Simulation summary

Task: estimate the DD-r²SCANH result for fergusonite yttrium niobate (C2/c).
Answer: theoretical largest energy gap near the Fermi level 6.063 eV and theoretical energy of the lowest unoccupied state relative to the highest occupied state 6.063 eV
Experimentally, it has a band gap of 4.1 eV.

Task: estimate the HISS result for neutral S_{i} in monoclinic GaIn3Se2S2 (Cm) (calculated in a cell of 24 atoms).
Answer: theoretical largest energy gap near the Fermi level 2.250 eV and theoretical energy of the lowest unoccupied state relative to the highest occupied state 2.250 eV

Q: What does HISS give for P_{Sb} in orthorhombic Ga3In3As5Sb (Pmm2) (1-in-4 replacement)?
A: The theoretical largest energy gap near the Fermi level is 0.910 eV and the theoretical energy of the lowest unoccupied state relative to the highest occupied state is 0.910 eV.

Task: estimate the hybrid DFT (HSE06) result for Zn_{Li} (site 1 of 2) in rhombohedral PbLi2GeCl6 (R3) (1-in-6 replacement).
Answer: theoretical largest energy gap near the Fermi level 3.019 eV, theoretical energy of the lowest unoccupied state relative to the highest occupied state 1.120 eV, total spin magnetic moment of the cell 1 μ_B and largest single-site spin moment (m_max) 0.390 μ_B

Q: What does GW (G₀W₀@r²SCAN) give for trigonal NbTaMgBa3O9 (P3m1)?
A: The theoretical largest energy gap near the Fermi level is 4.724 eV and the theoretical energy of the lowest unoccupied state relative to the highest occupied state is 4.724 eV.

Task: estimate the r²SCAN0 result for Ti_{Se} in β-indium monoselenide (P63/mmc) (1-in-16 replacement).
Answer: theoretical largest energy gap near the Fermi level 1.299 eV and theoretical energy of the lowest unoccupied state relative to the highest occupied state 1.299 eV
Experimentally, undoped InSe (P63/mmc) has a band gap of 1.34 eV (single crystal, 17 K, optical absorption edge).

Task: estimate the DD-r²SCANH result for wurtzite MgTe (P63mc).
Answer: theoretical largest energy gap near the Fermi level 4.162 eV and theoretical energy of the lowest unoccupied state relative to the highest occupied state 4.162 eV
In the lab, MgTe (P63mc) shows a band gap of 3.49 eV (β, wurtzite, direct).

Q: What does r²SCAN+D3(BJ)-ATM give for monoclinic LaKSiS4 (P21)?
A: The theoretical largest energy gap near the Fermi level is 3.106 eV and the theoretical energy of the lowest unoccupied state relative to the highest occupied state is 3.106 eV.

Task: estimate the hybrid DFT (HSE06) result for Bi_{Cr} (site 2 of 2) in monoclinic CrRbCl3 (C2/c) (1-in-8 replacement) (remark: not the ground state).
Answer: theoretical largest energy gap near the Fermi level 1.899 eV, theoretical energy of the lowest unoccupied state relative to the highest occupied state 1.899 eV and largest single-site spin moment (m_max) 3.604 μ_B

Q: What does hybrid DFT (HSE06) give for rhombohedral Ga7P6Sb (R3m)?
A: The theoretical largest energy gap near the Fermi level is 0.635 eV and the theoretical energy of the lowest unoccupied state relative to the highest occupied state is 0.635 eV.

Q: What does hybrid DFT (HSE06) give for Ge_{Al} in cubic aluminium fluoride (Pm-3m) (1-in-16 replacement)?
A: The theoretical largest energy gap near the Fermi level is 5.161 eV, the theoretical energy of the lowest unoccupied state relative to the highest occupied state is 2.006 eV, the total spin magnetic moment of the cell is 1 μ_B and the largest single-site spin moment (m_max) is 0.350 μ_B.
When undoped AlF3 (R-3c) is measured, the band gap is 11.0 eV (approximate value).

Q: What does hybrid DFT (HSE06) give for Ru_{Sr} in tetragonal strontium hafnate (I4/mcm) (1-in-6 replacement)?
A: The theoretical largest energy gap near the Fermi level is 1.792 eV, the theoretical energy of the lowest unoccupied state relative to the highest occupied state is 1.792 eV, the total spin magnetic moment of the cell is 4 μ_B and the largest single-site spin moment (m_max) is 3.392 μ_B.
As measured, undoped SrHfO3 (cubic perovskite, Pm-3m) has a band gap of 6.1 eV.

Task: estimate the hybrid DFT (HSE06) result for Nb_{Cd} in wurtzite-stannite CdCu2SiS4 (1-in-4 replacement).
Answer: theoretical largest energy gap near the Fermi level 1.047 eV, theoretical energy of the lowest unoccupied state relative to the highest occupied state 0.938 eV, total spin magnetic moment of the cell 1 μ_B and largest single-site spin moment (m_max) 0.665 μ_B
In experiments on undoped CdCu2SiS4 (wurtz-stannite, Pmn21), the band gap is 2.45 eV (300 K, indirect).

Task: estimate the hybrid DFT (HSE06) result for Au_{Cd} in α-cadmium diphosphide (1-in-8 replacement).
Answer: theoretical largest energy gap near the Fermi level 1.855 eV and theoretical energy of the lowest unoccupied state relative to the highest occupied state 0.000 eV
Experimentally, undoped CdP2 (phase not stated) has a band gap of 1.93 eV (approximate).

Q: What does hybrid DFT (HSE06) give for Pd_{In} in monoclinic indium niobate (P2/c) (1-in-4 replacement)?
A: The theoretical largest energy gap near the Fermi level is 1.647 eV, the theoretical energy of the lowest unoccupied state relative to the highest occupied state is 1.647 eV, the total spin magnetic moment of the cell is 1 μ_B and the largest single-site spin moment (m_max) is 0.628 μ_B.

Task: estimate the DFT-PBEsol result for Ti substituting for Zr (site 2 of 2) in CaZrGeO5 (P-1) (1 in 4).
Answer: theoretical largest energy gap near the Fermi level 3.357 eV and theoretical energy of the lowest unoccupied state relative to the highest occupied state 3.357 eV

Q: What does GW (G₀W₀@PBE) give for neutral V_{O} (next to 5 Li and 1 Ta) in cubic lithium orthotantalate (I-43m) (calculated in a cell of 32 atoms)?
A: The theoretical largest energy gap near the Fermi level is 3.176 eV and the theoretical energy of the lowest unoccupied state relative to the highest occupied state is 2.710 eV.
When undoped Li3TaO4 (alloy, Fm-3m) is measured, the band gap is 4.65 eV.

Q: What does PBE0 give for a neutral Se-on-S antisite (next to 1 Hf and 2 Pt) in HfPt3S2Se6 (Cm) (24-atom cell)?
A: The theoretical largest energy gap near the Fermi level is 1.205 eV and the theoretical energy of the lowest unoccupied state relative to the highest occupied state is 1.205 eV.

Task: estimate the vdW-DF-C09 result for a neutral Ga vacancy (site 1 of 5) in InGa5P4As2 (Pm) (24-atom cell).
Answer: theoretical largest energy gap near the Fermi level 0.746 eV and theoretical energy of the lowest unoccupied state relative to the highest occupied state 0.000 eV

Task: estimate the HLE17 result for trigonal Pb2MgS2Se (P-3m1).
Answer: theoretical largest energy gap near the Fermi level 1.167 eV and theoretical energy of the lowest unoccupied state relative to the highest occupied state 1.167 eV

Q: What does DFT (r2SCAN) give for Te_{S} in stannite HgCu2GeS4 (1-in-16 replacement)?
A: The theoretical largest energy gap near the Fermi level is 0.203 eV and the theoretical energy of the lowest unoccupied state relative to the highest occupied state is 0.203 eV.
Experiment gives undoped HgCu2GeS4 (high-temperature orthorhombic, Pmn21) a band gap of 1.6 eV.

Task: estimate the hybrid DFT (HSE06) result for Sn_{P} in trigonal GaInPSb (P3m1) (1-in-9 replacement).
Answer: theoretical largest energy gap near the Fermi level 0.540 eV and theoretical energy of the lowest unoccupied state relative to the highest occupied state 0.000 eV

Task: estimate the DD-PBE0 result for In_{Ti} in orthorhombic zinc titanium nitride (Pna21) (1-in-8 replacement) (remark: doubtful: the moment doesn't fit the electron count, so bands are partly filled on this k-mesh).
Answer: theoretical largest energy gap near the Fermi level 3.088 eV, theoretical energy of the lowest unoccupied state relative to the highest occupied state 0.000 eV, total spin magnetic moment of the cell 0.750 μ_B and largest single-site spin moment (m_max) 0.080 μ_B

Q: What does revTPSS give for orthorhombic Ga2Na2GeS6 (Fdd2)?
A: The theoretical largest energy gap near the Fermi level is 3.018 eV and the theoretical energy of the lowest unoccupied state relative to the highest occupied state is 3.018 eV.
In the lab, it shows a band gap of 3.1 eV (orthorhombic).